Calculated properties

At the PBEsol level, IrPd₂NiGe₂ (P4̄m2) (+1.2% axial strain in the [100] direction) shows a unit-cell parameter c of 6.344 Å, a ρ of 11.77 g/cm^3, a mean nearest-neighbor separation of 2.419 Å, a d_min(Ge–first shell) of 2.413 Å, a d_max from Ge to its first coordination shell of 2.713 Å and a mean transverse normal strain of -0.473 %.
According to revPBE, HfTaO₄ (I4₁/a) (remark: doubtful: it includes the strain energy of another functional's geometry) has an E_f of -2.64 eV atom⁻¹.
At the r2SCAN level, NiCuAl₂ (P4/mmm) shows a DOS within ~0.2 eV of E_F of 0.217 states/eV per atom and a ⟨v_F⟩ of 9.685 10⁵ m/s.
At the LDA level, Mg4SeTe3 (P3m1) (-1.5% biaxial strain in the (0001) plane) shows a static ε_r of 7.8.
At the HSE06@PBE level, Ag₂ZnSnS₄ (I4̄2m) ((110) biaxial strain, ε = -1.5%) shows a calculated band gap of 1.18 eV.
According to PW91, SrCaHfPbO₆ (F4̄3m) (remark: doubtful: it includes the strain energy of another functional's geometry) has an E_f of -2.46 eV atom⁻¹.
According to SevenNet-l3i5 (machine-learned potential), ZrMoN₂ (P6̄m2) ((0001) biaxial strain, ε = +3%) has a volume per atom of 11.6 Å³ per atom.
At the PBEsol level, Sn2HfZrO6 (P4/mmm) (remark: without LO-TO splitting) shows a highest-frequency Γ mode without LO–TO splitting of 769 cm^-1.
According to PBEsol, Zr₂InC MAX phase (P6₃/mmc) has a volume per atom of 17.8 Å³ per atom.
According to HSE06, ScTaO4 (I-4m2) has a calculated band gap of 4.17 eV.
According to PBE, Li2Pb2Mg2O5 (P-3m1) (on the lattice of Li2Ba2Mg2O5) (remark: doubtful) has a conduction-band effective mass of 0.58 mₑ.
According to r2SCAN, full-Heusler LiPd₂Ge has a DOS within ~0.2 eV of E_F of 0.420 states/eV per atom and a ⟨v_F⟩ of 7.692 10⁵ m/s.
At the PBE+D3(BJ) level, InTe (P63/mmc) (on the lattice of InSe) shows a lowest zone-center optical phonon frequency (negative if imaginary) of 20.11 cm^-1.
At the PBE level, wurtzite CdTe ((0001) biaxial strain, ε = -2%) (remark: without LO-TO splitting) shows a highest-frequency Γ mode without LO–TO splitting of 138 cm^-1. In experiments on unstrained CdTe (F-43m), the highest zone-centre phonon is 141 cm⁻¹ (Raman scattering).
At the PBE level, NaZnAs (P4/nmm) (remark: doubtful: it includes the strain energy of another functional's geometry) shows an E_f of -0.41 eV atom⁻¹.
At the LDA level, ZrS2 (P21/c) shows a volume per atom of 19.2 Å³ per atom.
At the PBE level, GeSn2N4 (P21/m) shows a conduction-band effective mass of 0.11 mₑ.
At the PBE level, Y₆PtNi₁₂Al₄ (Im3̄m) shows an E_f of -0.61 eV atom⁻¹.
At the PET-MAD-S 1.6 (machine-learned potential) level, Ta₂NbRu₃ (P4/mmm) shows a volume per atom of 15.9 Å³ per atom.
At the r²SCAN+rVV10 level, CrZrO₃ (Pnma) (remark: not the ground state) shows a magnetization M of 0.80 μB per atom.
According to SevenNet-0 (machine-learned potential), TiNiGe₂ (Pmn2₁) (remark: doubtful: it relaxed to a cell whose proportions differ from the given one's by over 8%) has a volume per atom of 14.8 Å³ per atom.
At the PBEsol level, Hf3TiSi4 (Cmmm) shows a ρ of 8.034 g/cm^3, a mean nearest-neighbor separation of 2.592 Å, a cell length a of 7.371 Å, a cell length b of 10.48 Å, a unit-cell parameter c of 3.724 Å and an average distance from the Si site to its 6 nearest neighbors of 2.620 Å.
At the PW91 level, MgSnN₂ (P3m1) shows a c44 of 49.12 GPa.
At the r2SCAN level, ordered PbS₀.₅Se₀.₂₅Te₀.₂₅ (P3m1) (remark: doubtful: it includes the strain energy of another functional's geometry) shows an E_f of -0.47 eV atom⁻¹.